First-principles data

We ran LDA on the ordered Sc₀.₈In₀.₂N(001) surface (I4/m, tetragonal) (9.1 Å film) and found that its electron affinity χ is 3.23 eV.

When a sheet of ZrNBr is calculated with r2SCAN, the IP is 6.63 eV.

When a neutral Nb-on-Ta antisite in Li2TaNbO6 (R3) (40-atom cell, from the pure elements) is calculated with WC (remark: doubtful: it includes the strain energy of another functional's geometry), the formation energy E_f is 0.78 eV.

We ran PBE on the (110) surface of B2 NiAl (Pm-3m) (12.1 Å film) and found that its average DOS within approximately ±0.2 eV of the Fermi level is 0.475 states/eV per atom.

We ran PBE on the NbWO₄(100) surface (Cmmm, orthorhombic) (10.6 Å film) and found that its average DOS within approximately ±0.2 eV of the Fermi level is 0.483 states/eV per atom.

When Ga3SbAs2 (P3m1) is calculated with PBE, the cell parameter a is 4.179 Å and the c lattice constant is 10.24 Å.

We ran PBEsol on the (110) surface of SnSSe (I41md) (10.6 Å film) and found that its specific surface energy is 0.34 J/m².

We ran PBEsol on the LiInF₄(010) surface (Pbcn, orthorhombic) (17.6 Å film) and found that its electron affinity χ is 6.15 eV.

We ran LDA on a freestanding sheet of CuFeI₄ (P2/m, monoclinic) (2 layers) and found that its net magnetic moment μ is 0.76 μB per atom.

We ran PBE on TiMoSi₄ (F222, orthorhombic) and found that its cell parameter a is 4.690 Å, its length of lattice vector b is 8.284 Å, its c lattice constant is 8.558 Å, its density ρ is 5.117 g cm⁻³, its average nearest-neighbor distance is 2.516 Å and its minimum distance between any two atoms is 2.494 Å.

We ran PBE on the CdMnS₂(112̄0) surface (R3m, rhombohedral) (4.1 Å film) (remark: not the ground state) and found that its electron affinity χ is 4.20 eV.

When ZrWC₂ (P6̄m2, hexagonal) is calculated with AM05 (remark: doubtful: it includes the strain energy of another functional's geometry), the formation enthalpy is -0.17 eV atom⁻¹.

When a sheet of TaS2 (R-3m) (2 layers) is calculated with PBE+D3(BJ), the average DOS within approximately ±0.2 eV of the Fermi level is 0.487 states/eV per atom.

We ran PBEsol on the ordered Si₁.₅Ge₀.₅C(100) surface (Imm2, orthorhombic) (8.0 Å film) and found that its electron affinity χ is 4.99 eV.

When the PtNiGe₂(010) surface (P2₁/c, monoclinic) (8.9 Å film) is calculated with PBE, the work function φ is 4.75 eV.

We ran SevenNet-l3i5 (machine-learned potential) on Ni6In2BiSb (Pmm2) and found that its bulk elastic modulus is 111 GPa.

When a freestanding sheet of Ni₃Cl₅Br (Cm, monoclinic) (1 layer) is calculated with rev-vdW-DF2, the net magnetic moment μ is 0.67 μB per atom.

When the (100) surface of monoclinic AlNbO4 (C2/m) (17.5 Å film) is calculated with PBE0@PBE, the calculated min. direct gap is 6.001 eV.

When Pt3AuAg (P-1) is calculated with EAM (force field), the volume per atom is 15.4 Å³ per atom.

We ran SevenNet-0 (machine-learned potential) on a neutral O vacancy in InLiO (Cmmm) (under -0.8% of biaxial strain in the (110) plane (on the ordered crystal's own axes), 24-atom cell, from the pure elements) and found that its formation energy E_f is 2.19 eV.

When Cu₃AgIn₃Sn (Pmm2, orthorhombic) is calculated with PBEsol, the calculated energy gap is 0.00 eV.

We ran SevenNet-l3i5 (machine-learned potential) on ScAlO3 (R3c) and found that its min. optical phonon freq. at Γ (imag. as negative) is 228.3 1/cm.

When ordered Sb₂Se₁.₅S₁.₅ (P2/m, monoclinic) is calculated with PET-OMat-S+D3(BJ) (machine-learned potential), the volume per atom is 25.2 Å³ per atom.

We ran PBEsol on SnSiO4 (P21) (remark: doubtful: it includes the strain energy of another functional's geometry) and found that its formation enthalpy is -2.04 eV atom⁻¹.

When breithauptite (NiSb) (P6₃/mmc, hexagonal) is calculated with PBE, the average DOS within approximately ±0.4 eV of the Fermi level is 0.520 states/eV per atom.

When a substitutional chlorine impurity at the oxygen site (site 2 of 2) in SrCaAu₄O₈ (I4̄, tetragonal) (12.5% Cl) is calculated with PBEsol, the cell parameter a is 6.197 Å, the c lattice constant is 10.52 Å, the mean distance between the dopant and its 2 nearest neighbours is 2.349 Å and the ΔV_atom/V_atom is 8.252 %.

When the (110) surface of L10 PdPt (P4/mmm) (13.6 Å film) is calculated with r2SCAN, the average DOS within approximately ±0.2 eV of the Fermi level is 1.768 states/eV per atom.

We ran PBEsol on the (101) surface of CuO (P42/mmc) (10.1 Å film) and found that its work function φ is 5.43 eV. Experimentally, CuO (C2/c) has a work function of 5.34 eV (photoelectric threshold of semiconductor, surface possibly not fully clean).

When the HgTe(101̄0) surface (P3₂21, trigonal) (13.0 Å film) is calculated with PBEsol, the average nearest-neighbor distance is 2.715 Å, the geometric slab thickness excluding atomic radii is 13.02 Å and the minimum distance between any two atoms is 2.670 Å.

We ran LDA on α-WO₃ (P4/nmm, tetragonal) (under -0.8% of biaxial strain in the (001) plane) and found that its cell parameter a is 5.263 Å. In the lab, unstrained WO3 (α (tetragonal), P4/nmm) shows a = 5.25, c = 3.915 Å (phase stable 720 to 900 C).

When the (110) face of galena (PbS) (Fm3̄m, cubic) (8.5 Å film) is calculated with HSE06, the IP is 5.13 eV. In experiments on PbS (Fm-3m), the ionisation energy is 5 eV (photoemission threshold).

We ran LDA on the Cu2Sb-type MnAlGe(100) surface (P4/nmm, tetragonal) (9.6 Å film) and found that its calculated energy gap is 0.00 eV. Experimentally, bulk MnAlGe (P4/nmm) has a band gap of 0 eV (metallic, no gap).